First-principles data

Crystal	Space group	Case	Functional	Remark	Result	experimental value
Y2InAl3	P63/mmc	-	r2SCAN, from the optical spectrum	-	intraband plasma energy ħω_p 3.87 eV	-
BeIBr	No. 65	temperature: 300, carriers: holes, doping: 19	strained cells' stresses (r2SCAN+rVV10)	-	longitudinal modulus used as AMSET input 15 GPa	-
SrNiSi2	Cmcm	-	r2SCAN, from the optical spectrum	-	intraband plasma energy ħω_p 4.68 eV	-
Zn6Ge3Se5S7	No. 17	-	r2SCAN meta-GGA	-	total magnetic moment per atom 0.0 μ_B/atom	-
KLaF4	No. 141	-	r2SCAN meta-GGA	-	V/N 17 Å³/atom	-
BaNb2Te4	No. 25	-	r2SCAN+rVV10 with independent particles and G0W0's gap	on G0W0's gap	theoretical maximum solar cell efficiency for a film 500 nm thick 10.8 %	-
BaTe3	No. 113	-	optB86b-vdW	-	mass density 6.30 g/cm3; energy above the convex hull of competing phases -19 meV atom⁻¹	-
NaBa3SiSb	No. 11	-	r2SCAN+rVV10	-	total magnetic moment per atom 0.0 μ_B/atom	-
NaTlBi2S4	No. 12	-	r2SCAN+rVV10, averaged at 300 K	-	direction-averaged hole mass 0.38 m0	-
Ti3MoC4	No. 47	-	DFT (PBE)	-	V/N 10 Å³/atom	-
Ga2PSCl	P3m1	-	r2SCAN+D4	-	ΔE_f -0.8 eV atom⁻¹	-
NiAs-type BaO	-	-	r2SCAN meta-GGA	-	r2SCAN high-frequency relative permittivity 4.18	BaO (Fm-3m): electronic permittivity 3.83